Computed values

Task: estimate the r2SCAN meta-GGA result for Ba2SeTe in P4/mmm.
Answer: volume 40.6 Å³ per atom

Task: estimate the r2SCAN meta-GGA result for Ba1 Mn1 P2 Rh1 in #119.
Answer: volume 19.2 Å³ per atom

Task: estimate the r2SCAN meta-GGA result for monoclinic HfMo$_{3}$S$_{4}$Te$_{2}$Se$_{2}$ in Cm.
Answer: volume 22.4 Å³ per atom

Task: estimate the rev-vdW-DF2 result for monoclinic GeSbTe$_{3}$ in Cm.
Answer: volume 30.0 Å³ per atom

Task: estimate the r2SCAN+rVV10 result for monoclinic TaNi$_{5}$ in C2/m.
Answer: volume 11.4 Å³ per atom

Task: estimate the PET-OMat-S (machine-learned potential) result for cubic HgTl in Pm$\bar{3}$m.
Answer: volume 29.3 Å³ per atom
When it is measured, the volume is 25.64 Å³/atom (diffraction).

Task: estimate the r2SCAN meta-GGA result for tetragonal ordered Mg$_{0.5}$Zn$_{0.5}$O in P$\bar{4}$m2.
Answer: volume 11.8 Å³ per atom

Task: estimate the DFT (PBEsol) result for cubic ordered In$_{0.75}$Ga$_{0.25}$ in Pm$\bar{3}$m.
Answer: volume 23.7 Å³ per atom